DFT results

According to LAK, Sc$_{2}$GaAlAs$_{4}$ (Amm2) has a harmonic average of the effective mass of holes over crystal directions of 0.837 m₀. According to BLYP, Ti substituting for Hf in HfZrCr4 (F-43m) (1 in 4) has a substitution energy of 0.05 eV. At the DFT-PBEsol level, BaMgAsF (P4/nmm) shows a theoretical max. energy gap near E$_{F}$ of 1.488 eV and a theoretical ε(lowest unoccupied) − ε(highest occupied) of 1.488 eV. According to DD-r²SCANH, AgIF$_{6}$ (Fm-3m) has a theoretical max. energy gap near E$_{F}$ of 5.183 eV and a theoretical ε(lowest unoccupied) − ε(highest occupied) of 5.183 eV. According to evGW@r²SCAN, AlGa$_{3}$Si$_{2}$O$_{10}$ (Cm) has a theoretical band gap of 6.98 eV. According to r²SCAN+rVV10, the (11-20) surface of AuAg2In (P-3m1) (9.1 Å film) has a work function of 4.35 eV. According to HISS, the (11-20) surface plane of Ru$_{4}$RhNi (P3m1) (6.7-Å-thick slab) has a work function of 4.54 eV. At the DFT-r2SCAN level, a neutral Cu interstitial in BeP$_{2}$ (P2$_{1}$/c) (24-atom cell, Be-rich growth conditions) shows a ΔE$_{f}$ of 1.81 eV. According to DD-RSH-CAM, tetragonal KBH$_{4}$ has a theoretical max. energy gap near E$_{F}$ of 9.975 eV and a theoretical ε(lowest unoccupied) − ε(highest occupied) of 9.975 eV. According to DSH, AgAlSTe (I2$_{1}$2$_{1}$2$_{1}$) has a theoretical band gap of 2.23 eV. According to SOGGA, neutral Pt on the Cu site in PtPd$_{4}$Cu$_{4}$ (I4/mmm) (relative to the pure elements, supercell of 27 atoms) (remark: doubtful: it includes the strain energy of another functional's geometry) has a ΔE$_{f}$ of -0.03 eV. At the DFT-r2SCAN level, the (100) surface plane of CsPbI$_{3}$ (Cmcm) (9.4-Å-thick slab) shows an IP of 5.72 eV. Measurements on CsPbI3 (orthorhombic perovskite, Pnma) find an ionisation energy of 6.25 eV (film, UPS with fitted band onset). According to DFT-r2SCAN, chalcopyrite AgAlSe$_{2}$ (I-42d) has a volume per atom of 24.6 Å^3/atom. Experimentally, it has a volume of 23.83 Å³/atom (diffraction). According to PBEsol+D3(BJ), ordered SrTe$_{0.75}$S$_{0.25}$ (Pm-3m) has a CBM effective mass of 0.33 m₀. According to DFT-r2SCAN, Sc replacing Ga in Ga$_{2}$Te$_{5}$ (I4/m) (1 out of 8) has an a of 8.152 angstrom, a unit cell dimension c of 6.968 angstrom, a mean dopant–neighbour distance over the 4 closest atoms of 2.812 angstrom and a ΔV$_{atom}$/V$_{atom}$ of 0.963 %. According to DFT-r2SCAN, the (101) surface plane of Sr$_{6}$Sb$_{3}$O$_{2}$ (I4/mmm) (9.7-Å-thick slab) has a work function of 3.12 eV. At the optB88-vdW level, In replacing Sn in YRh$_{2}$Sn (I4/mmm) (1 out of 8) shows a DOS within ~0.4 eV of E$_{F}$ of 0.459 states/eV per atom. According to HSE03, a neutral Nb vacancy defect (site 5 of 5) in HfNb$_{11}$ (C2/m) (supercell of 36 atoms) has a DOS within ~0.4 eV of E$_{F}$ of 1.210 states/eV per atom. At the DFT-PBEsol level, CoAsO$_{4}$ (Imma) (remark: without LO-TO splitting) shows a highest optical phonon frequency at Γ of 681 cm-1. At the rVV10 level, a neutral Zr vacancy defect (site 2 of 3) in HfZr$_{3}$STe$_{7}$ (P3m1) (supercell of 48 atoms) shows an average outward relaxation of the first-neighbor shell around the defect of -0.060 angstrom and a maximum atomic displacement in the host lattice of 0.111 angstrom. At the SevenNet-0 (machine-learned potential) level, F replacing O in Ti$_{3}$SiO (Cmcm) (1 out of 6) shows a substitution energy of 1.40 eV. At the DFT-PBEsol level, the (001) surface plane of PdNi (C2/m) (4.3-Å-thick slab) shows a surface energy γ of 2.09 J m-2. At the DFT-PBEsol level, Fe replacing Ge (site 1 of 2) in GeS$_{2}$ (Fdd2) (1 out of 12) (remark: doubtful: it relaxed to a cell whose proportions differ from the given one's by over 8%) shows a theoretical max. energy gap near E$_{F}$ of 0.588 eV and a theoretical ε(lowest unoccupied) − ε(highest occupied) of 0.304 eV. In the lab, undoped GeS2 (phase not stated) shows a band gap of 3.4 eV. At the optB86b-vdW level, Co$_{2}$PtAl$_{3}$ (P4/mmm) shows a theoretical band gap of 0.00 eV. According to HSE12, Ta$_{5}$Ru$_{6}$Pt (C2/m) has a DOS within ~0.4 eV of E$_{F}$ of 0.295 states/eV per atom. According to BEEF-vdW, Mg3Sc4Ru (P4/mmm) (remark: doubtful: it includes the strain energy of another functional's geometry) has a formation enthalpy of -0.21 eV/atom. At the DFT-HSE06 level, neutral Pd on the Mo site in MoPd$_{4}$ (I4/m) (supercell of 30 atoms) shows a DOS within ~0.4 eV of E$_{F}$ of 0.604 states/eV per atom. According to DFT-r2SCAN, the (001) surface of Mg2IrZn2 (C2/c) (6.6 Å film) has a theoretical band gap of 0.00 eV. According to PBEsol+DMFT, a neutral Pd vacancy defect in Pd$_{6}$BiO$_{8}$ (Fm-3m) (supercell of 30 atoms) has a largest long-lived d-shell local moment in the paramagnetic state of 0.028 μ_B and a largest instantaneous d-electron local moment of 0.896 μ_B. At the DFT-r2SCAN level, Y2PtTe (R3m) shows a volume per atom of 27.4 Å^3/atom. According to N12-SX, the (100) surface plane of Tl$_{2}$TiO$_{3}$ (Pnma) (12.6-Å-thick slab) has a conduction band minimum below the vacuum level of 2.12 eV. According to TPSS, AlInB$_{4}$N$_{2}$Sb$_{4}$ (Cm) (remark: doubtful: the average over energy may be far from the value at the Fermi level itself, and can even change the other way) has a DOS within ~0.4 eV of E$_{F}$ of 0.115 states/eV per atom.